Simulation summary

1. PtNi3GeSi3 (space group Pm): PBE average volume per atom 13.5 Å³ per atom
2. wurtzite InN (space group P63mc): PBE+D3 average volume per atom 16.2 Å³ per atom; vs expt.: volume 15.39 Å³/atom (diffraction)
3. normal spinel Mg2SnO4 (space group Fd-3m), at 5 GPa: PBEsol lowest q = 0 optical phonon frequency ν_opt (minus sign if imaginary) 150.4 1/cm, relative permittivity ε_r (electronic contribution, averaged over directions) 3.808, orientationally averaged refractive index in the long-wavelength limit 1.951, birefringence n_∥ − n_⊥ relative to the optic axis 0.000
4. ZrSnO4 (space group C2), +1.5% biaxial strain in the (001) plane, other dimensions held: r2SCAN (remark: doubtful: a control may not isolate what it is meant to, or may not be quite as described) effective mass of electrons 0.73 m_e